crystal & symmetry & system & method & result & measured \\
\hline
AgReO$_4$ & I$\bar{4}$2d, tetragonal & - & a learned potential, harmonic, on a structure that the potential relaxed and DFT didn't & lowest Γ-point optical phonon frequency from a machine-learned potential (negative if imaginary) -24 cm-1; highest Γ-point phonon frequency without LO-TO splitting (machine-learning potential) 994 cm-1; phonon ω$_{min}$ over cell-doubling q (ML potential, < 0 if imaginary) 15 cm-1; phonon ω$_{max}$ (MLIP) 995 cm-1 & AgReO4 (I41/a): highest zone-centre phonon = 943 cm⁻¹ (powder, Raman) \\
CsK2AuTe2 & Cmcm & element: Cs & a learned potential, harmonic, on a structure that the potential relaxed and DFT didn't & lowest Γ-point optical phonon frequency from a machine-learned potential (negative if imaginary) -4 cm-1; highest Γ-point phonon frequency without LO-TO splitting (machine-learning potential) 203 cm-1; phonon ω$_{min}$ over cell-doubling q (ML potential, < 0 if imaginary) -11 cm-1; wavenumber of the largest imaginary mode from a machine-learned force field (written as negative, 0 if absent) -11 cm-1; phonon ω$_{max}$ (MLIP) 207 cm-1 & - \\
Cs$_3$BiO$_4$ & Pmn2$_1$, orthorhombic & - & a learned potential, harmonic, on a structure that the potential relaxed and DFT didn't & lowest Γ-point optical phonon frequency from a machine-learned potential (negative if imaginary) -16 cm-1; phonon ω$_{min}$ over cell-doubling q (ML potential, < 0 if imaginary) -26 cm-1; wavenumber of the largest imaginary mode from a machine-learned force field (written as negative, 0 if absent) -26 cm-1; phonon ω$_{max}$ (MLIP) 656 cm-1 & - \\
NaAlF$_4$ & Pnma, orthorhombic & - & a learned potential, harmonic, on a structure that the potential relaxed and DFT didn't & lowest Γ-point optical phonon frequency from a machine-learned potential (negative if imaginary) 52 cm-1; highest Γ-point phonon frequency without LO-TO splitting (machine-learning potential) 755 cm-1; phonon ω$_{min}$ over cell-doubling q (ML potential, < 0 if imaginary) 12 cm-1; wavenumber of the largest imaginary mode from a machine-learned force field (written as negative, 0 if absent) 0 cm-1; phonon ω$_{max}$ (MLIP) 801 cm-1; MLIP-predicted mean phonon wavenumber 330 cm-1 & - \\
Ba$_3$In$_2$N$_4$ & Pnna, orthorhombic & - & a learned potential, harmonic, on a structure that the potential relaxed and DFT didn't & lowest Γ-point optical phonon frequency from a machine-learned potential (negative if imaginary) 24 cm-1; highest Γ-point phonon frequency without LO-TO splitting (machine-learning potential) 550 cm-1; phonon ω$_{min}$ over cell-doubling q (ML potential, < 0 if imaginary) 23 cm-1; wavenumber of the largest imaginary mode from a machine-learned force field (written as negative, 0 if absent) 0 cm-1; phonon ω$_{max}$ (MLIP) 579 cm-1; MLIP-predicted mean phonon wavenumber 229 cm-1 & - \\
LiAlSi$_3$O$_8$ & Pc, monoclinic & element: Li & a learned potential, harmonic, on a structure that the potential relaxed and DFT didn't & lowest Γ-point optical phonon frequency from a machine-learned potential (negative if imaginary) 58 cm-1; highest Γ-point phonon frequency without LO-TO splitting (machine-learning potential) 1194 cm-1; phonon ω$_{min}$ over cell-doubling q (ML potential, < 0 if imaginary) 46 cm-1; wavenumber of the largest imaginary mode from a machine-learned force field (written as negative, 0 if absent) 0 cm-1; phonon ω$_{max}$ (MLIP) 1242 cm-1; MLIP-predicted mean phonon wavenumber 533 cm-1 & - \\
Ca$_2$InS$_2$Br$_3$ & C2/m, monoclinic & - & PET-MAD, harmonic (on a structure that the potential relaxed and DFT didn't) & lowest Γ-point optical phonon frequency from a machine-learned potential (negative if imaginary) 25 cm-1; highest Γ-point phonon frequency without LO-TO splitting (machine-learning potential) 351 cm-1; phonon ω$_{min}$ over cell-doubling q (ML potential, < 0 if imaginary) 11 cm-1; wavenumber of the largest imaginary mode from a machine-learned force field (written as negative, 0 if absent) 0 cm-1; phonon ω$_{max}$ (MLIP) 357 cm-1; MLIP-predicted mean phonon wavenumber 153 cm-1 & - \\
PbS & P2$_1$3, cubic & - & a learned potential, harmonic, on a structure that the potential relaxed and DFT didn't & lowest Γ-point optical phonon frequency from a machine-learned potential (negative if imaginary) 7 cm-1; highest Γ-point phonon frequency without LO-TO splitting (machine-learning potential) 264 cm-1 & PbS (Fm-3m): highest zone-centre phonon = 65.04 cm⁻¹ (300 K, zone-centre TO phonon) \\
rock-salt AgBr & Fm-3m & element: Ag & a learned potential, harmonic, on a structure that the potential relaxed and DFT didn't & lowest Γ-point optical phonon frequency from a machine-learned potential (negative if imaginary) 92 cm-1; highest Γ-point phonon frequency without LO-TO splitting (machine-learning potential) 92 cm-1; phonon ω$_{min}$ over cell-doubling q (ML potential, < 0 if imaginary) 30 cm-1; wavenumber of the largest imaginary mode from a machine-learned force field (written as negative, 0 if absent) 0 cm-1; phonon ω$_{max}$ (MLIP) 142 cm-1; MLIP-predicted mean phonon wavenumber 81 cm-1 & highest zone-centre phonon = 85 cm⁻¹ (25 K, far-infrared reflection) \\
Mg$_2$NF & R$\bar{3}$m, rhombohedral & - & PET-MAD, harmonic (on a structure that the potential relaxed and DFT didn't) & lowest Γ-point optical phonon frequency from a machine-learned potential (negative if imaginary) 62 cm-1; highest Γ-point phonon frequency without LO-TO splitting (machine-learning potential) 567 cm-1; phonon ω$_{min}$ over cell-doubling q (ML potential, < 0 if imaginary) 61 cm-1; wavenumber of the largest imaginary mode from a machine-learned force field (written as negative, 0 if absent) 0 cm-1; phonon ω$_{max}$ (MLIP) 728 cm-1; MLIP-predicted mean phonon wavenumber 339 cm-1 & - \\
Nb$_3$AsTe$_3$ & P6$_3$/m, hexagonal & element: Te & a learned potential, harmonic, on a structure that the potential relaxed and DFT didn't & lowest Γ-point optical phonon frequency from a machine-learned potential (negative if imaginary) 58 cm-1; highest Γ-point phonon frequency without LO-TO splitting (machine-learning potential) 265 cm-1; phonon ω$_{min}$ over cell-doubling q (ML potential, < 0 if imaginary) 31 cm-1; wavenumber of the largest imaginary mode from a machine-learned force field (written as negative, 0 if absent) 0 cm-1; phonon ω$_{max}$ (MLIP) 277 cm-1; MLIP-predicted mean phonon wavenumber 163 cm-1 & - \\
LaCoIr$_2$Si$_2$ & Cmmm, orthorhombic & - & a learned potential, harmonic, on a structure that the potential relaxed and DFT didn't & lowest Γ-point optical phonon frequency from a machine-learned potential (negative if imaginary) 81 cm-1; highest Γ-point phonon frequency without LO-TO splitting (machine-learning potential) 419 cm-1; phonon ω$_{min}$ over cell-doubling q (ML potential, < 0 if imaginary) -80 cm-1; wavenumber of the largest imaginary mode from a machine-learned force field (written as negative, 0 if absent) -80 cm-1; phonon ω$_{max}$ (MLIP) 451 cm-1 & - \\
Cs$_6$Te$_2$F & Fm$\bar{3}$m, cubic & element: Cs & PET-OMAD, harmonic (on a structure that the potential relaxed and DFT didn't) & lowest Γ-point optical phonon frequency from a machine-learned potential (negative if imaginary) -17 cm-1; highest Γ-point phonon frequency without LO-TO splitting (machine-learning potential) 120 cm-1; phonon ω$_{min}$ over cell-doubling q (ML potential, < 0 if imaginary) -42 cm-1; wavenumber of the largest imaginary mode from a machine-learned force field (written as negative, 0 if absent) -42 cm-1; phonon ω$_{max}$ (MLIP) 135 cm-1 & - \\
LiAgTe & P4/nmm, tetragonal & element: Ag & PET-OMAD, harmonic (on a structure that the potential relaxed and DFT didn't) & lowest Γ-point optical phonon frequency from a machine-learned potential (negative if imaginary) -26 cm-1; highest Γ-point phonon frequency without LO-TO splitting (machine-learning potential) 306 cm-1; phonon ω$_{min}$ over cell-doubling q (ML potential, < 0 if imaginary) -28 cm-1; wavenumber of the largest imaginary mode from a machine-learned force field (written as negative, 0 if absent) -28 cm-1; phonon ω$_{max}$ (MLIP) 339 cm-1 & - \\
Li$_4$CaSeS$_2$ & R$\bar{3}$m, rhombohedral & - & a learned potential, harmonic, on a structure that the potential relaxed and DFT didn't & lowest Γ-point optical phonon frequency from a machine-learned potential (negative if imaginary) 88 cm-1; highest Γ-point phonon frequency without LO-TO splitting (machine-learning potential) 446 cm-1; phonon ω$_{min}$ over cell-doubling q (ML potential, < 0 if imaginary) 59 cm-1; wavenumber of the largest imaginary mode from a machine-learned force field (written as negative, 0 if absent) 0 cm-1; phonon ω$_{max}$ (MLIP) 480 cm-1; MLIP-predicted mean phonon wavenumber 264 cm-1 & - \\
YNiIr$_3$Ga & P$\bar{6}$m2, hexagonal & element: Y & a learned potential, harmonic, on a structure that the potential relaxed and DFT didn't & lowest Γ-point optical phonon frequency from a machine-learned potential (negative if imaginary) 44 cm-1; highest Γ-point phonon frequency without LO-TO splitting (machine-learning potential) 316 cm-1; phonon ω$_{min}$ over cell-doubling q (ML potential, < 0 if imaginary) -40 cm-1; wavenumber of the largest imaginary mode from a machine-learned force field (written as negative, 0 if absent) -40 cm-1; phonon ω$_{max}$ (MLIP) 332 cm-1 & - \\
K$_3$LiBe$_2$F$_8$ & P$\bar{3}$m1, trigonal & - & a learned potential, harmonic, on a structure that the potential relaxed and DFT didn't & lowest Γ-point optical phonon frequency from a machine-learned potential (negative if imaginary) 44 cm-1; highest Γ-point phonon frequency without LO-TO splitting (machine-learning potential) 960 cm-1; phonon ω$_{min}$ over cell-doubling q (ML potential, < 0 if imaginary) -9 cm-1; phonon ω$_{max}$ (MLIP) 997 cm-1 & - \\
TaH & Cccm & element: H & PET-OMat, harmonic (on a structure that the potential relaxed and DFT didn't) & lowest Γ-point optical phonon frequency from a machine-learned potential (negative if imaginary) 108 cm-1; highest Γ-point phonon frequency without LO-TO splitting (machine-learning potential) 1437 cm-1; phonon ω$_{min}$ over cell-doubling q (ML potential, < 0 if imaginary) 64 cm-1; wavenumber of the largest imaginary mode from a machine-learned force field (written as negative, 0 if absent) 0 cm-1; phonon ω$_{max}$ (MLIP) 1473 cm-1; MLIP-predicted mean phonon wavenumber 718 cm-1 & - \\
PbThSe & P4/nmm, tetragonal & - & PET-MAD, harmonic, on a structure that the potential relaxed and DFT didn't & lowest Γ-point optical phonon frequency from a machine-learned potential (negative if imaginary) 45 cm-1; highest Γ-point phonon frequency without LO-TO splitting (machine-learning potential) 148 cm-1; phonon ω$_{min}$ over cell-doubling q (ML potential, < 0 if imaginary) 17 cm-1; wavenumber of the largest imaginary mode from a machine-learned force field (written as negative, 0 if absent) 0 cm-1; phonon ω$_{max}$ (MLIP) 154 cm-1; MLIP-predicted mean phonon wavenumber 97 cm-1 & - \\
Sr$_2$Y$_5$As$_4$ & P$\bar{3}$m1, trigonal & element: Sr & a learned potential, harmonic, on a structure that the potential relaxed and DFT didn't & lowest Γ-point optical phonon frequency from a machine-learned potential (negative if imaginary) 22 cm-1; highest Γ-point phonon frequency without LO-TO splitting (machine-learning potential) 218 cm-1; phonon ω$_{min}$ over cell-doubling q (ML potential, < 0 if imaginary) 8 cm-1; wavenumber of the largest imaginary mode from a machine-learned force field (written as negative, 0 if absent) 0 cm-1; phonon ω$_{max}$ (MLIP) 218 cm-1; MLIP-predicted mean phonon wavenumber 138 cm-1 & - \\
NaNbSe2 & P63/mmc & element: Nb & a learned potential, harmonic, on a structure that the potential relaxed and DFT didn't & lowest Γ-point optical phonon frequency from a machine-learned potential (negative if imaginary) 43 cm-1; highest Γ-point phonon frequency without LO-TO splitting (machine-learning potential) 322 cm-1; phonon ω$_{min}$ over cell-doubling q (ML potential, < 0 if imaginary) 29 cm-1; wavenumber of the largest imaginary mode from a machine-learned force field (written as negative, 0 if absent) 0 cm-1; phonon ω$_{max}$ (MLIP) 323 cm-1; MLIP-predicted mean phonon wavenumber 188 cm-1 & - \\
Na$_3$PO$_4$ & Pbcm, orthorhombic & - & a learned potential, harmonic, on a structure that the potential relaxed and DFT didn't & lowest Γ-point optical phonon frequency from a machine-learned potential (negative if imaginary) -44 cm-1; highest Γ-point phonon frequency without LO-TO splitting (machine-learning potential) 1094 cm-1; phonon ω$_{min}$ over cell-doubling q (ML potential, < 0 if imaginary) -33 cm-1; wavenumber of the largest imaginary mode from a machine-learned force field (written as negative, 0 if absent) -44 cm-1; phonon ω$_{max}$ (MLIP) 1130 cm-1 & - \\
HfTa$_2$SnH$_2$ & P4$_2$/mmc, tetragonal & element: H & a learned potential, harmonic, on a structure that the potential relaxed and DFT didn't & lowest Γ-point optical phonon frequency from a machine-learned potential (negative if imaginary) 70 cm-1; highest Γ-point phonon frequency without LO-TO splitting (machine-learning potential) 1616 cm-1; phonon ω$_{min}$ over cell-doubling q (ML potential, < 0 if imaginary) 50 cm-1; wavenumber of the largest imaginary mode from a machine-learned force field (written as negative, 0 if absent) 0 cm-1; phonon ω$_{max}$ (MLIP) 1616 cm-1; MLIP-predicted mean phonon wavenumber 527 cm-1 & - \\
LaRh$_4$H$_6$ & P$\bar{6}$m2, hexagonal & - & a learned potential, harmonic, on a structure that the potential relaxed and DFT didn't & lowest Γ-point optical phonon frequency from a machine-learned potential (negative if imaginary) -594 cm-1; highest Γ-point phonon frequency without LO-TO splitting (machine-learning potential) 1303 cm-1; phonon ω$_{min}$ over cell-doubling q (ML potential, < 0 if imaginary) -763 cm-1; wavenumber of the largest imaginary mode from a machine-learned force field (written as negative, 0 if absent) -763 cm-1; phonon ω$_{max}$ (MLIP) 1303 cm-1 & - \\